Calculated properties

titanium ditelluride (space group #194) by r2SCAN+rVV10 (remark: doubtful) -> c-axis length 13.38 Å
Ga4N3As (space group P3m1), +3% biaxial strain in the (10-10) plane by DFT (r2SCAN) -> c-axis length 11.62 Å, density 5.733 g/cm^3, average nearest-neighbor distance ⟨dNN⟩ 2.032 Å, smallest first-neighbour distance of gallium 1.969 Å, longest Ga bond length in the first coordination shell 2.058 Å, strain along the (10-10) plane normal -1.985 %
W2TiMoTe8 (space group #187), -1.5% uniaxial strain along [11-20] by r2SCAN+rVV10 -> c-axis length 28.33 Å, density 8.159 g/cm^3, average nearest-neighbor distance ⟨dNN⟩ 2.726 Å, smallest first-neighbour distance of tellurium 2.721 Å, longest Te bond length in the first coordination shell 2.753 Å, avg. transverse strain εT 0.337 %
CsLiZnF6 (space group P312) by DFT (r2SCAN) (remark: doubtful: two programs disagree under PBEsol) -> c-axis length 6.389 Å
Be2SSe (space group I-42d), +0.8% uniaxial strain along [100] by DFT (r2SCAN) -> c-axis length 10.01 Å, density 3.379 g/cm^3, average nearest-neighbor distance ⟨dNN⟩ 2.150 Å, smallest first-neighbour distance of beryllium 2.124 Å, longest Be bond length in the first coordination shell 2.230 Å, avg. transverse strain εT -0.220 %
SrCuTeF (space group #129), -1.2% uniaxial strain along [100] by DFT (r2SCAN) -> c-axis length 9.274 Å, density 6.003 g/cm^3, average nearest-neighbor distance ⟨dNN⟩ 2.573 Å, smallest first-neighbour distance of copper 2.650 Å, longest Cu bond length in the first coordination shell 2.980 Å, avg. transverse strain εT 0.380 %; vs measured: unstrained SrCuTeF (P4/nmm): a = 4.247, c = 9.2 Å (diffraction cell quoted from ICSD entry 183708)
Mo2GaC MAX phase, +2% uniaxial strain along [1-100] by DFT (r2SCAN) -> c-axis length 12.94 Å, density 8.513 g/cm^3, average nearest-neighbor distance ⟨dNN⟩ 2.270 Å, smallest first-neighbour distance of carbon 2.113 Å, longest C bond length in the first coordination shell 2.131 Å, avg. transverse strain εT -0.563 %; vs measured: unstrained Mo2GaC (MAX phase, P63/mmc): a = 3.01, c = 13.18 Å; unstrained Mo2GaC (P63/mmc): density = 8.79 g/cm³ (theoretical density from lattice parameters)
CaMo2O4 (space group #141), +1.2% uniaxial strain along [100] by hybrid DFT (HSE06) -> c-axis length 7.298 Å, density 5.756 g/cm^3, average nearest-neighbor distance ⟨dNN⟩ 2.138 Å, smallest first-neighbour distance of molybdenum 2.118 Å, longest Mo bond length in the first coordination shell 2.146 Å, avg. transverse strain εT -0.381 %
SbF3 (space group Ama2), at 0.5 GPa by HSE06+D3 (remark: doubtful: two programs disagree under rVV10) -> c-axis length 4.942 Å; vs measured: SbF3 (Ama2): a = 7.26, b = 7.46, c = 4.95 Å (diffraction, on the paper's own axes)
Ga7P5As2 (space group R3m) by DFT (r2SCAN) (remark: doubtful: two programs disagree under PBEsol) -> c-axis length 66.85 Å
Cs3F2Br (space group #164), -4.5% biaxial strain in the (10-10) plane by DFT (r2SCAN) -> c-axis length 10.80 Å, density 4.520 g/cm^3, average nearest-neighbor distance ⟨dNN⟩ 3.058 Å, smallest first-neighbour distance of cesium 2.971 Å, longest Cs bond length in the first coordination shell 3.130 Å, strain along the (10-10) plane normal 5.403 %
ScRhPt2 (space group #123), -2% uniaxial strain along [100] by DFT (r2SCAN) -> c-axis length 4.025 Å, density 14.60 g/cm^3, average nearest-neighbor distance ⟨dNN⟩ 2.758 Å, smallest first-neighbour distance of platinum 2.758 Å, longest Pt bond length in the first coordination shell 2.821 Å, avg. transverse strain εT 0.714 %